Formula	Symmetry	Functional	Result	expt.
KH2PO4	Fdd2	PBE	formation enthalpy -1.83 eV per atom	KH2PO4 (I-42d): formation enthalpy -1568.3 kJ/mol, or -2.0318 eV/atom (298 K)
AlAsO3	R-3	PBE	volumetric mass density 3.30 g cm⁻³; formation energy ΔEcp relative to the most competing phases -3 meV per atom; cohesive energy per atom 5.25 eV per atom	-
W3Os	Pm-3n	PBE	volume per atom 15.8 Å3/atom	-
Sc(CN2)F	P2/m	r²SCAN	G-modulus 27 GPa; modulus of elasticity 71 GPa	-
MgB2O4	Pc	the learned potential PET-MAD	energy of the lowest competing structure found relative to the crystal (both relaxed with a machine-learned potential only) -11 meV per atom	-
ScCrF5	P-1	r2SCANh	formation enthalpy -3.68 eV per atom	-
CsGaHP3O10	C2	r²SCAN	volumetric mass density 3.30 g cm⁻³; formation energy ΔEcp relative to the most competing phases -7 meV per atom; cohesive energy per atom 5.05 eV per atom	CsGaHP3O10 (orthorhombic): density 3.302 g/cm³ (calculated from X-ray cell)
VO2	Pmn21	r2SCAN+U	volume per atom 9.9 Å3/atom	VO2 (P21/c): volume 9.84 Å³/atom (diffraction)
Yb2NiPb	Amm2	PBE	volume per atom 25.6 Å3/atom	-
Ba(N3)2	I422	a fit to the RPA's screening (on r2SCAN's bands)	screening parameter μ 1.31 Å⁻¹	-
Ba2IrNbO6	Fm-3m	HSE06	calculated VBM–CBM gap 2.96 eV	-
Ge3Sb2O9	P63/m	r2SCAN+rVV10	volume per atom 14.7 Å3/atom	volume 14.83 Å³/atom (diffraction)
CsSr2Nb3O10	P4/mmm	r²SCAN	volumetric mass density 5.17 g cm⁻³; formation energy ΔEcp relative to the most competing phases -13 meV per atom; cohesive energy per atom 6.32 eV per atom	-
Mn2O3	Pmma	r²SCAN	G-modulus 64 GPa; modulus of elasticity 172 GPa	-
CoIn2	Fddd	PBE	site magnetic moment (max.) 0.50 μ_B; saturation magnetic polarisation Js 0.00 T; magnitude of the spin polarization at the Fermi level 0.0 %; ferromagnetic stabilization energy relative to the lowest competing magnetic order -1 meV per magnetic atom	-
MnMo2N3	P63/mmc	r²SCAN	volume per atom 10.0 Å3/atom	-
Ta3Sb	Pm-3n	PBE	volume per atom 18.6 Å3/atom	volume 18.24 Å³/atom (diffraction)
tetragonal Na2ZnSnS4	-	the RPA on the volume (on PBEsol's orbitals)	V0 (RPA) 24.18 Å3/atom	-
Ba5Lu2Hf5O18	P21	HSE06	formation enthalpy -3.45 eV per atom	-
CsCuNpS3	Cmcm	r²SCAN	site magnetic moment (max.) 2.98 μ_B; saturation magnetic polarisation Js 0.22 T; ferromagnetic stabilization energy relative to the lowest competing magnetic order 16 meV per magnetic atom	-
Ra2AuAs	Fm-3m	r²SCAN	formation enthalpy -1.01 eV per atom	-
LaB3O6	R3	PBE	volumetric mass density 4.97 g cm⁻³; cohesive energy per atom 6.89 eV per atom	LaB3O6 (C2/c): density 4.2 g/cm³ (single crystal, X-ray density, X-ray diffraction)
FeWCl6	C2/c	r2SCAN+U+rVV10	volume per atom 24.1 Å3/atom	-
LiAg2SbS3	Cc	r2SCAN+rVV10	formation enthalpy -0.48 eV per atom	-